| compound | space group | theory | remark | result | experimental value |
|---|---|---|---|---|---|
| triclinic AuSn4As2 | P-1 | r2SCAN+rVV10 | - | shear modulus G 16.7 GPa; Young's modulus E 45.7 GPa; Poisson ratio 0.37; crystal density 7.71 g/cm3; bulk modulus −V(∂P/∂V) 58.1 GPa; A_U 0.59 | - |
| Co3Ga2Ge2 | Immm | r²SCAN | - | NN Co–Ge separation 2.37 Å; NN Co–Ga separation 2.42 Å | - |
| tetragonal La2Ir4ZnP3 | P-4m2 | r²SCAN | - | avg. Im ε_inter for λ from 800 to 2500 nm 21 | - |
| triclinic C18H18INOS | P-1 | r2SCAN+rVV10 | - | E_f -0.1 eV atom⁻¹ | - |
| rhombohedral Li4SnSb2 | R-3m | r²SCAN | - | electronic band gap at the r2SCAN level without SOC 0.68 eV | - |
| tetragonal CrMn6SnN2 | P4/mmm | r²SCAN | - | Sn 5p electron count per atom (filled states) 3.4; occupied Sn 5p band center relative to the Fermi level -3.70 eV; N 2p electron count per atom (filled states) 4.4; occupied N 2p band center relative to the Fermi level -6.03 eV | - |
| monoclinic AcIrF7 | P21 | r2SCAN shifted to the HSE06 gap | - | calculated blueshift of the absorption onset from the bandgap 0.02 eV; optical absorption edge at 10 μm⁻¹ (direct transitions only) 2.28 eV; direct optical absorption coefficient α at λ = 589 nm 0.00 per μm; theoretical maximum power conversion efficiency of a 0.5 μm thick solar cell from direct absorption 5.4 % | - |
| monoclinic In5GaS7 | P21/m | r²SCAN | - | electron DOS mass m_de 0.39 m_0; effective conduction band density of states (300 K) 6.2e+18 cm⁻³; splitting between the lowest and second-lowest conduction bands 0.36 eV; valence-band hole effective mass 0.55 m_0; hole DOS mass m_dh 0.58 m_0; effective density of states in the valence band at 300 K 1.1e+19 cm⁻³ | - |
| orthorhombic Rb2EuI4 | Pbam | r2SCAN+rVV10 | - | occupied I 5p band center relative to the valence band maximum -3.58 eV | - |
| hexagonal CaY2Au6 | P6/mmm | r²SCAN | metallic, and in good metals electrons carry most of the heat | Pugh ratio (K/G) 6.75; longitudinal sound velocity v_L 2.99 km/s; transverse sound velocity 1.05 km/s; mean sound speed 1.20 km/s; Debye temperature T_D 127 K; κ_L,min 0.36 W/(m K) | - |
| rhombohedral Ag | R-3m | r²SCAN | - | unscreened free-electron (Drude) plasma energy 9.20 eV; −Re(ε)/Im(ε) at a wavelength of 633 nm 7.1; solar absorptance of an opaque sample 8 %; daylight transmission at 10 nm thickness 54 %; avg. Im ε_inter for λ from 800 to 2500 nm 1.5 | Ag (Fm-3m): plasma energy = 8.9 eV (Drude fit to optical data) |
| tetragonal Ca2Ni4AlSi3 | P-4m2 | r²SCAN | - | electronic DOS at the Fermi energy 0.59 per eV per atom | - |